| compound | symmetry | theory | remark | heat of formation [eV/atom] | experimental value |
|---|---|---|---|---|---|
| rhombohedral CuAg₃Ge₄P₄S₄ | R3m, #160 | r2SCAN | - | -0.18 | - |
| orthorhombic Y₂CuO₄ (yttrium copper oxide) | Cmce, #64 | HSE06 | doubtful: it includes the strain energy of another functional's geometry | -2.77 | - |
| cubic SnPtGe (tin platinum germanide) | F-43m, #216 | r2SCAN-L | doubtful: it includes the strain energy of another functional's geometry | -0.27 | - |
| tetragonal intermetallic Sc₃AgIn₂ | P4/mmm, #123 | rMS-RPBEl | doubtful: it includes the strain energy of another functional's geometry | -0.46 | - |
| Ag2CuIn4 | C2/m | HSE06 | doubtful: it includes the strain energy of another functional's geometry | -0.03 | - |
| rhombohedral SnSi₃CGe₃ | R3m, #160 | LDA | - | 0.23 | - |
| RbLiPbCl6 | P312 | PBEsol | - | -1.29 | - |
| tetragonal Nb₂Rh₂InSb (niobium rhodium indium antimonide) | I-42d, #122 | HSE06 | doubtful: it includes the strain energy of another functional's geometry | -0.64 | - |
| orthorhombic Ga₃PAsSb | Cmc2₁, #36 | SevenNet-0 (machine-learned potential) | - | -0.28 | - |
| monoclinic ordered BeGeP₁.₅Sb₀.₅ | C2, #5 | r2SCAN+rVV10 | - | -0.20 | - |
| orthorhombic CsBr₃ (cesium bromide) | Pnma, #62 | HSE06 | - | -1.09 | formation enthalpy -432.6 kJ/mol (298.15 K, National Bureau of Standards evaluation of measurements) |
| tetragonal CaRuB (calcium ruthenium boride) | P4/nmm, #129 | r2SCAN+SOC | - | -0.36 | - |